DFT results

We ran DFT (PBEsol) on the (1 1 0) facet of rubidium sodium rhodium fluoride (Rb2NaRhF6) (space group Fm-3m) (12.0-Å-thick slab) and found that its surface formation energy is 0.45 J/m^2.

When Cd substituting for Ca in Sr2CaAu2 (space group P4/mbm) (1 in 6) is calculated with HSE06 hybrid DFT, the density of states within about 0.4 eV of the Fermi energy is 0.497 states/eV per atom.

When germanium incorporated on the silicon sublattice in Pd4SiP (space group Fddd) (1 in every 4 substituted) is calculated with r2SCAN meta-GGA, the substitution energy is 0.53 eV.

We ran MACE-MPA-0 (machine-learned potential) on AuTaS3 (space group Cmcm) and found that its volume is 19.0 Å³ per atom.

When MgZr6Bi2 (space group P-62m) is calculated with SevenNet-0 (machine-learned potential), the softest optical mode frequency at q = 0 (negative if unstable) is 66.36 cm^-1.

When a neutral helium interstitial in intermetallic CrAl7 (space group Fm-3m) (supercell size: 32 atoms) is calculated with HSE06 hybrid DFT, the density of states within about 0.4 eV of the Fermi energy is 0.330 states/eV per atom, the spin polarization near the Fermi level is -7.21 %, the net spin magnetisation per cell is 13.04 μB and the maximum site-projected spin moment is 3.649 μB.

We ran HSE06 hybrid DFT on a thin film exposing the (11-20) face of intermetallic Ni2Ga2Al (with a thickness of about 8 Å, orientation given in the ordered crystal's own axes) and found that its calculated bandgap is 0.00 eV.

We ran DFT-LDA on a neutral Al vacancy (site 1 of 3) in TiAl5 (space group Cmmm) (36-atom cell, Al-rich) (remark: doubtful: it includes the strain energy of another functional's geometry) and found that its formation enthalpy is 1.31 eV.

When titanium incorporated on the bismuth sublattice (next to 6 Te) in Bi2Sb4Se3Te6 (space group P3m1) (1 in every 6 substituted) is calculated with r2SCAN+rVV10, the substitution energy is -1.23 eV.

We ran PET-MAD-S 1.6 (machine-learned potential) on calcium rhodium nitride (CaRhN) (space group P4/mmm) and found that its elastic modulus C44 is 29.70 GPa and its VRH Poisson's ratio is 0.329.

When TiSn3S6Te2 (space group P3m1) is calculated with HSE06+D3(BJ) (remark: doubtful), the density of states within about 0.4 eV of the Fermi energy is 0.161 states/eV per atom.

We ran WC on barium indium aluminum telluride (BaInAlTe4) (space group P4/nbm) (remark: doubtful: it includes the strain energy of another functional's geometry) and found that its enthalpy of formation is -0.80 eV per atom.

We ran r2SCAN meta-GGA on the (11-20) surface of CsBiSTe (space group R3m) (8.7 Å film) and found that its surface formation energy is 0.19 J/m^2.

When Sc substituting for Zr (15-fold site) in Zr3AlN (space group Cmcm) (1 in 18) is calculated with r2SCAN meta-GGA, the density of states within about 0.4 eV of the Fermi energy is 0.563 states/eV per atom.

When Au2Ag12In5 (space group C2/m) is calculated with DFT (PBEsol), the compression modulus is 98 GPa.

We ran TM on wolframite-type nickel(II) molybdate (remark: not the ground state) and found that its maximum site-projected spin moment is 1.586 μB. Measurements on NiMoO4 (C2/m) find an ordered moment of 1.45 μB (for Ni, 1.5 K, neutron powder diffraction).

When the (1 0 0) In4AlPAs4 surface (space group I-4m2) (8.4-Å-thick slab) is calculated with DFT-LDA, the E_vac − E_VBM is 5.21 eV.

We ran Stillinger-Weber (force field) on zinc cadmium mercury sulfide (ZnCdHgS3) (space group Cc) and found that its volume is 23.1 Å³ per atom.

We ran DFT (PBEsol) on Sc2Cu2Hf2AsS7 (space group Pmc21) (far pair) and found that its calculated E_gap (HOMO-LUMO) is 0.000 eV.

When potassium incorporated on the strontium sublattice (next to 4 Ag and 3 Ga) in intermetallic Sr2AgGa (space group Amm2) (1 in every 12 substituted) is calculated with r2SCAN meta-GGA, the density of states within about 0.4 eV of the Fermi energy is 0.723 states/eV per atom.

When a neutral Ba vacancy in BaCuBi (space group P63/mmc) (24-atom cell, from the pure elements) is calculated with MS-B86bl (remark: doubtful: it includes the strain energy of another functional's geometry), the formation enthalpy is 3.40 eV.

When neutral antisite selenium on the boron sublattice in K2B2Se7 (space group P-1) (44-site supercell, all Δμ = 0 relative to the elemental phases) is calculated with HSE06 hybrid DFT (remark: doubtful: it includes the strain energy of another functional's geometry), the formation enthalpy is 2.73 eV.

We ran r2SCAN meta-GGA on neutral antisite magnesium on the zirconium sublattice (next to 12 Zr) in intermetallic MgZr3 (space group P4/mmm) (36-site supercell, μ_Mg at the Mg-rich limit) and found that its formation enthalpy is 0.38 eV.

We ran r2SCAN meta-GGA on the (1 1 0) intermetallic Sc3CoIn2 surface (space group P4/mmm) (9.0-Å-thick slab) and found that its density of states within about 0.2 eV of the Fermi energy is 0.632 states/eV per atom, its spin polarization near the Fermi level is -16.53 % and its maximum site-projected spin moment is 1.586 μB.